1. WTi4 (space group C2/m): DFT (r2SCAN) formation energy from the elements 0.02 eV per atom
2. AuCu2InSn4 (space group P-3m1): r2SCAN-L (remark: doubtful: it includes the strain energy of another functional's geometry) formation energy from the elements 0.02 eV per atom
3. BeSiP2 (space group Amm2): DFT (r2SCAN) formation energy from the elements -0.36 eV per atom
4. chalcopyrite CdGeP2 (space group I-42d): DFT (r2SCAN) formation energy from the elements -0.16 eV per atom; vs experimental value: formation enthalpy -97.2 kJ/mol
5. Li2CaGeSe4 (space group I-42m): AM05 formation energy from the elements -1.06 eV per atom
6. CH3BCl5NSi (space group P21/m): r2SCAN+rVV10 formation energy from the elements -0.94 eV per atom
7. Pb3Si13 (space group R3m): r2SCAN-L (remark: doubtful: it includes the strain energy of another functional's geometry) formation energy from the elements 0.27 eV per atom
8. Ni4SiGe (space group Pmn21): SevenNet-0 (machine-learned potential) formation energy from the elements -0.44 eV per atom
9. NbIr2Co (space group P4/mmm): DFT (LDA) (remark: doubtful: it includes the strain energy of another functional's geometry) formation energy from the elements -0.49 eV per atom
10. FeCo6Pd (space group Pmm2): DFT (r2SCAN) (remark: doubtful: it includes the strain energy of another functional's geometry) formation energy from the elements 0.05 eV per atom
11. PdPt (space group Cmmm): DFT (PBEsol) (remark: doubtful: the cells may differ in a second way, such as a distortion that only some of them made, so their differences needn't come from the stated change) formation energy from the elements 0.02 eV per atom
12. Pt3ZnPbSb (space group Cm): DFT (PBEsol) formation energy from the elements -0.33 eV per atom
13. Mn3Co4Sn (space group P4/mmm): DFT (PBEsol) formation energy from the elements 0.00 eV per atom
14. PtTaSe4 (space group C2/m): rev-vdW-DF2 formation energy from the elements -0.46 eV per atom
15. AuAg (space group P21/m): PET-MAD-S 1.6 (machine-learned potential) formation energy from the elements -0.04 eV per atom; vs experimental value: Ag0.5Au0.5 (alloy, Fm-3m): formation enthalpy -0.95 kcal/mol (solid solution)
16. Ca3LaSe4 (space group Cmmm): DFT (r2SCAN) formation energy from the elements -2.26 eV per atom
17. Ti2N2Se (space group P-3m1): DFT (r2SCAN) formation energy from the elements -1.51 eV per atom
18. Sc6ZnS2 (space group P-62c): PET-OMat-S (machine-learned potential) formation energy from the elements -0.78 eV per atom
19. LaFe2Ge (space group P63/mmc): DFT (r2SCAN) formation energy from the elements -0.16 eV per atom
20. KScSSe (space group R3m): DFT (r2SCAN) formation energy from the elements -1.96 eV per atom
21. ScRh4Ga3 (space group R-3m): MACE-MPA-0 (machine-learned potential) formation energy from the elements -0.86 eV per atom
22. ZnAl4As4S (space group R3m): hybrid DFT (HSE06) formation energy from the elements -0.69 eV per atom
23. MgCdCu3Ga (space group P63mc): r2SCAN+rVV10 (remark: doubtful: it includes the strain energy of another functional's geometry) formation energy from the elements -0.18 eV per atom
24. CoFe7 (space group Fm-3m): DFT (r2SCAN) formation energy from the elements 0.09 eV per atom
25. TaTiNi2 (space group P4/mmm): RPA@r2SCAN formation energy from the elements -0.18 eV per atom
26. Sc2GeTe4 (space group I-4m2): DFT (PBEsol) formation energy from the elements -0.81 eV per atom
27. MgCuZn4O6 (space group P3): DFT (r2SCAN) (remark: doubtful: it includes the strain energy of another functional's geometry) formation energy from the elements -1.65 eV per atom
28. Au6Cd (space group R-3): PET-MAD-S 1.6 (machine-learned potential) formation energy from the elements -0.02 eV per atom
29. ZnAlNO (space group Pmc21): DFT (LDA) (remark: doubtful: it includes the strain energy of another functional's geometry) formation energy from the elements -1.90 eV per atom
30. UPtAs2 (space group P4/nmm): hybrid DFT (HSE06) (remark: doubtful: it includes the strain energy of another functional's geometry) formation energy from the elements -0.94 eV per atom
31. La2ZnPtO6 (space group R-3): TM formation energy from the elements -2.33 eV per atom
32. coffinite (uranous silicate): hybrid DFT (HSE06) (remark: doubtful: it includes the strain energy of another functional's geometry) formation energy from the elements -3.36 eV per atom; vs experimental value: formation enthalpy -1970 kJ/mol, or -3.403 eV/atom (powder, 298 K, oxide melt solution calorimetry)